Computed values

DFT-HSE06 run on cesium tin triiodide (CsSnI3) (space group P6_3, #173) finished: formation energy = -0.96 eV atom⁻¹
DFT-r2SCAN run on NaVWO6 (space group P-1) finished: crystal density = 5.22 g/cc, energy above the convex hull of competing phases = 39 meV atom⁻¹, atomisation energy per atom = 5.80 eV atom⁻¹
DFT-HSE06 run on KBS2O8 (space group P1, #1) finished: calculated minimum direct band gap = 8.11 eV
DFT-HSE06 run on AlBa3S4Cl (space group Pnma, #62) finished: calculated Eg = 4.22 eV
DFT-r2SCAN run on CaRuRh2B2 (space group Cmmm) finished: maximum on-site magnetic moment = 0.27 μB, net magnetization = 0.00 T, abs(P(EF)) = 0.0 %, lowest energy among non-FM spin configurations, referenced to FM = -4 meV per magnetic atom
DFT-r2SCAN run on CuYS2 (space group P2_12_12_1, #19) finished: volume per atom = 21.4 Å^3/atom [measured: CuYS2 (Pnma): volume = 21.06 Å³/atom (diffraction)]
DFT-r2SCAN run on barium metavanadate (BaV2O6) (space group C222, #21) finished: formation energy = -2.84 eV atom⁻¹ [measured: formation enthalpy = -2.63 eV/atom (298 K, thermochemical tables)]
r2SCAN+U run on CrZrF6 (space group I4/mmm) finished: formation energy = -3.52 eV atom⁻¹
r2SCAN+rVV10 run on zinc-blende beryllium selenide (space group F-43m, #216) finished: total (electronic + ionic) dielectric constant = 7.4
DFT-r2SCAN run on CdSrGeS4 (space group Ama2, #40) finished: total magnetic moment per atom = 0.00 μ_B/atom
DFT-r2SCAN run on BaLa2FeS5 (space group I4/mcm) finished: crystal density = 4.83 g/cc, energy above the convex hull of competing phases = -1 meV atom⁻¹, atomisation energy per atom = 5.35 eV atom⁻¹
r2SCAN+rVV10 run on ZnKSb2 (space group P4/nmm, #129) finished: formation energy = -0.32 eV atom⁻¹
DFT-r2SCAN run on Bi4Cd3Ba2 (space group Cmce, #64) finished: formation energy = -0.59 eV atom⁻¹
DFT-r2SCAN run on Be4MoZr (space group F-43m, #216) finished: K0 = 150 GPa
r2SCAN+U run on CaLuO2Cl (space group P2/m) finished: total magnetic moment per atom = 0.00 μ_B/atom
r2SCAN+U+V (U and V by linear response) run on ScMn2TlSe4 (space group P-3m1, #164), element: Mn finished: maximum local magnetic moment (r2SCAN+U+V) = 4.46 μB
the Bethe-Salpeter equation (on r2SCAN's bands) run on BiAlBr4 (space group P31), gap: HSE06 finished: lowest singlet exciton binding energy from the Bethe–Salpeter equation = 0.689 eV, splitting between the lowest singlet and the lowest bright exciton = 433 meV, E(S1) − E(T1) = 313.1 meV
r2SCAN+D3 run on Hg2I3Br (space group Pmm2, #25) finished: crystal density = 6.15 g/cc, energy above the convex hull of competing phases = 12 meV atom⁻¹
DFT-r2SCAN run on Ba2ZrReO6 (space group I4/mcm) finished: volume per atom = 14.0 Å^3/atom
DFT-r2SCAN run on Mn2Hf (space group R-3m, #166) finished: crystal density = 10.26 g/cc, energy above the convex hull of competing phases = 40 meV atom⁻¹, atomisation energy per atom = 4.42 eV atom⁻¹, total DOS at the Fermi energy = 0.63 per eV per atom
DFT-r2SCAN run on Zn8Ni8Mg6Ge7 (space group Fm-3m, #225) finished: crystal density = 6.47 g/cc, atomisation energy per atom = 3.14 eV atom⁻¹, total DOS at the Fermi energy = 0.291 per eV per atom
DFT-r2SCAN run on FeMnYO4 (space group Imma, #74) finished: calculated Eg = 0.57 eV
DFT-HSE06 run on TaHfO3N (space group P2_1, #4) finished: calculated Eg = 4.17 eV [measured: Ta0.5Hf0.5N0.5O1.5 (alloy, P21/c): band gap = 2.27 eV (diffuse reflectance)]
DFT-r2SCAN run on cristobalite-type boron arsenate finished: volume per atom = 11.4 Å^3/atom [measured: volume = 11.26 Å³/atom (diffraction)]
r2SCAN+D4 run on MoTeS (space group F-43m) finished: volume per atom = 22.4 Å^3/atom
r2SCAN+rVV10 run on Cs3Ag3Bi2 (space group R-3m) finished: elastic shear modulus = 7 GPa, Young's modulus E = 20 GPa
DFT-HSE06 run on InTl2Rb2 (space group Fmm2, #42) finished: calculated Eg = 0.00 eV
r2SCAN+rVV10 run on ZrGa2MgN4 (space group P-3m1, #164) finished: volume per atom = 11.5 Å^3/atom
the RPA on formation and cohesion (on PBEsol's orbitals) run on TlCsO2 (space group R-3m, #166) finished: formation energy in the random phase approximation = -1.08 eV atom⁻¹, RPA cohesive energy = 2.98 eV atom⁻¹
r2SCAN+rVV10 run on Cr2OCl2 (space group C2/m, #12) finished: total magnetic moment per atom = 0.00 μ_B/atom
DFT-r2SCAN run on Ce2PtAs2 (space group P63/mmc) finished: volume per atom = 24.6 Å^3/atom
DFT-PBE run on GdEuO2Cl (space group C2/m, #12) finished: formation energy = -3.05 eV atom⁻¹